Task: estimate the DFT (PBEsol) result for a neutral In-site vacancy (V(In)) in hafnium indium nitride Hf3InN4 (Pm-3m) (cell size N_atoms = 32).
Answer: N(E) within ~0.4 eV of EF 0.195 states/eV per atom

Task: estimate the HSE06@PBE result for the lanthanum yttrium oxide LaYO3 (P2_1/m).
Answer: calculated width of the largest electronic gap close to EF 5.887 eV and calculated gap between the highest occupied and lowest unoccupied levels 5.887 eV

Task: estimate the r2SCAN meta-GGA result for In2Ga3N5 (C2).
Answer: average volume per atom 12.9 Å3/atom

Q: What does PET-OMAD-S+D3(BJ) (machine-learned potential) give for a Sb substitutional on Sn (Sb(Sn)) in titanium tin sulfide TiSnS4 (Imma) (sublattice concentration 1/6)?
A: The substitution energy is 0.49 eV.

Task: estimate the DFT-LDA result for a (11-20) slab of AgInSSe (R3m) (3.8 Å thin film).
Answer: calculated smallest direct gap 2.674 eV

Task: estimate the HSE06 hybrid DFT result for a (11-20) slab of Al2PSb (R3m) (4.1 Å thin film).
Answer: calculated energy gap 2.55 eV

Q: What does DFT (PBEsol) give for a neutral As vacancy (site 2 of 5) in In2Ga8As5Sb5 (P1) (40-atom cell, from the pure elements) (remark: doubtful)?
A: The energy of formation is 2.54 eV.

Task: estimate the PW91 result for the (111) surface of Ta3Cu (Pm-3m) (9.3 Å film) (remark: doubtful: it includes the strain energy of another functional's geometry).
Answer: surface formation energy 2.41 J m⁻²

Task: estimate the DFT-LDA result for a (11-20) slab of lithium niobium sulfide LiNbS3 (R-3) (12.3 Å thin film).
Answer: E_vac − E_CBM 5.38 eV

Task: estimate the DFT (PBEsol) result for a (010) slab of magnesium zinc oxide Mg2ZnO3 (Immm) (6.3 Å thin film).
Answer: E_vac − E_VBM 5.03 eV

Q: What does DFT (PBEsol) give for a (110) slab of intermetallic Co3Pd (Pmmm) (8.3 Å thin film)?
A: The surface formation energy is 2.11 J m⁻².

Task: estimate the r2SCAN meta-GGA result for a (11-20) slab of WC-type NTa (7.3 Å thin film).
Answer: N(E) within ~0.2 eV of EF 0.494 states/eV per atom

Task: estimate the HSE06@PBE result for a (001) slab of GeO4Si (P2_1/c) (9.4 Å thin film).
Answer: calculated energy gap 4.49 eV

Q: What does HSE06@PBE give for the (110) surface of thortveitite-type Cd2As2O7 (C2/m) (10.9 Å film)?
A: The E_vac − E_CBM is 4.93 eV.

Q: What does DFT (PBE) give for the yttrium boride YB12 (Fm-3m)?
A: The cell parameter a is 7.490 Å, the mass density is 3.455 g/cm³, the avg. NN distance rNN is 1.801 Å and the minimum distance between any two atoms is 1.719 Å.
When it is measured, a = 7.5 Å (diffraction) and the density is 3.43 g/cm³ (X-ray density).

Q: What does DFT (PBEsol) give for a neutral C-site vacancy (V(C)) in CSi7 (P-4m2) (cell size N_atoms = 32)?
A: The N(E) within ~0.4 eV of EF is 0.115 states/eV per atom.